{"compound": "ordered Zr0.5Hf0.5MoSi2", "space_group": "Pmm2, orthorhombic", "method": "DFT-PBEsol", "calculated band gap Eg [eV]": 0.00}
{"compound": "CoTiO2Br2", "system": "nanosheet, uniaxial ΔL/L0 = -2% along the in-plane direction orthogonal to a shortest lattice vector", "method": "DFT-PBEsol", "calculated band gap Eg [eV]": 0.00}
{"compound": "MgSiAs2", "space_group": "R-3m", "system": "+3% biaxial strain in the (0001) plane", "method": "DFT-PBE", "calculated band gap Eg [eV]": 0.00, "observed": "unstrained MgSiAs2 (I-42d): optical gap = 1.83 eV (at an unstated temperature)"}
{"compound": "ordered MoSe1.5Te0.5", "space_group": "P3m1, trigonal", "system": "under biaxial strain of +1.6% in the (0001) plane", "method": "DFT-PBE", "calculated band gap Eg [eV]": 0.52, "observed": "MoSe1.5Te0.5 (alloy, P63/mmc): optical gap = 1.42 eV (1 layer, photoluminescence peak)"}
{"compound": "HFeSe2", "space_group": "Pnnm, orthorhombic", "system": "under biaxial strain of +4.5% in the (100) plane", "method": "DFT-PBEsol", "calculated band gap Eg [eV]": 0.00}
{"compound": "In4Te2SeS", "space_group": "Fmm2", "system": "at 2 GPa", "method": "DFT-PBE", "calculated band gap Eg [eV]": 0.00}
{"compound": "Al3As2Sb", "space_group": "P3m1, trigonal", "method": "DFT-HSE06", "calculated band gap Eg [eV]": 1.45}
{"compound": "HfGeSi2O8", "space_group": "P3m1", "method": "DFT-HSE06", "calculated band gap Eg [eV]": 5.90}
{"compound": "ScInO3", "space_group": "R3c", "method": "GW (G0W0 from PBE)", "calculated band gap Eg [eV]": 4.22}
{"compound": "CaGa", "space_group": "Cmcm, orthorhombic", "method": "rSCAN", "calculated band gap Eg [eV]": 0.00}
{"compound": "RbPbI2Br", "space_group": "P4/mmm", "system": "at 3 GPa", "method": "rVV10", "calculated band gap Eg [eV]": 1.00}
{"compound": "Ba2ZrSnO6", "space_group": "P4/mmm, tetragonal", "system": "under biaxial strain of +1.2% in the (001) plane", "method": "HSE06@PBE", "calculated band gap Eg [eV]": 3.93, "observed": "unstrained BaZr0.5Sn0.5O3 (alloy, Pm-3m): band gap = 4.2 eV (UV-vis diffuse reflectance at room temperature)"}
{"compound": "GaSc3O6", "space_group": "R3", "system": "+1% biaxial strain in the (0001) plane", "method": "DFT-HSE06", "calculated band gap Eg [eV]": 6.00}
{"compound": "TiAl3O6", "space_group": "R3, rhombohedral", "system": "under biaxial strain of +2.25% in the (0001) plane, other dimensions fixed", "method": "DFT-PBEsol", "calculated band gap Eg [eV]": 0.00}
{"compound": "ordered W0.5Mo0.5Te2", "space_group": "P-6m2, hexagonal", "method": "GW (G0W0 from PBEsol)", "calculated band gap Eg [eV]": 1.01}
{"compound": "ordered Cd0.25Zn0.75Se0.25Te0.75", "space_group": "P3m1, trigonal", "method": "HSE06@PBE", "calculated band gap Eg [eV]": 1.00}
{"compound": "Cs2SnCdCl6", "space_group": "P4/mmm", "system": "on the lattice of Cs2SnGeCl6", "method": "r²SCAN+D3(BJ)", "calculated band gap Eg [eV]": 0.34}
{"compound": "PbSn3S4", "space_group": "R-3m, rhombohedral", "system": "at p = 6 GPa", "method": "PW91", "calculated band gap Eg [eV]": 0.00}
{"compound": "ordered AlTa0.5Nb0.5O4", "space_group": "Pnc2, orthorhombic", "system": "under biaxial strain of -0.75% in the (100) plane", "method": "DFT-r2SCAN", "calculated band gap Eg [eV]": 3.44}
{"compound": "In2GaPAs2", "space_group": "Cm, monoclinic", "system": "under biaxial strain of -2% in the (001) plane", "method": "HSE06+D4", "calculated band gap Eg [eV]": 1.06}
{"compound": "WZrS3Se", "space_group": "P3m1, trigonal", "method": "r²SCAN+rVV10", "calculated band gap Eg [eV]": 0.00}
{"compound": "MgO2", "space_group": "R-3m, rhombohedral", "method": "HSE06@PBE", "calculated band gap Eg [eV]": 4.71, "observed": "MgO2 (Pa-3): optical gap = 4.41 eV (nanostructure, UV-Vis absorption)"}
{"compound": "cubic PbTiO3", "method": "DFT-r2SCAN", "calculated band gap Eg [eV]": 1.97}
{"compound": "KScSiO4", "space_group": "P6_3, hexagonal", "method": "DFT-HSE06", "calculated band gap Eg [eV]": 5.87}
{"compound": "ordered CuCl0.25I0.75", "space_group": "Cm, monoclinic", "system": "at p = 1 GPa", "method": "GFN1-xTB (tight binding)", "calculated band gap Eg [eV]": 2.24}
{"compound": "SnWO5", "space_group": "Pm, monoclinic", "system": "uniaxial [100] strain of +1.2%", "method": "DFT-PBEsol", "calculated band gap Eg [eV]": 0.53}
{"compound": "ordered In0.5Ga0.5Se", "space_group": "P-6m2, hexagonal", "method": "PBE+D3(BJ)", "calculated band gap Eg [eV]": 0.50}
{"compound": "K4ZnBiAs", "space_group": "R3m, rhombohedral", "system": "under biaxial strain of -1% in the (10-10) plane", "method": "HSE06@PBE", "calculated band gap Eg [eV]": 0.98}
{"compound": "dhcp Mg", "space_group": "P63/mmc", "system": "started as P63/mmc", "method": "DFT-PBE", "calculated band gap Eg [eV]": 0.00, "observed": "Mg (phase not stated): band gap = 0 eV (a metal, no gap)"}
{"compound": "ordered In0.5Al0.5P", "space_group": "Pmn2_1, orthorhombic", "method": "DFT-HSE06", "calculated band gap Eg [eV]": 2.27, "observed": "In0.5Al0.5P (zincblende random alloy, F-43m): smallest direct gap = 2.6 eV (film, low-temperature optical absorption)"}
{"compound": "Ge3Si3N8", "space_group": "P-6", "system": "+3% biaxial strain in the (0001) plane", "method": "RPBE", "calculated band gap Eg [eV]": 2.60}
{"compound": "sulvanite-type Cu3TaSe4", "space_group": "P-43m, cubic", "system": "uniaxial [111] strain of +0.8%", "method": "optB88-vdW", "calculated band gap Eg [eV]": 1.57, "observed": "unstrained Cu3TaSe4 (P-43m): band gap = 2.43 eV (powder, optical absorption)"}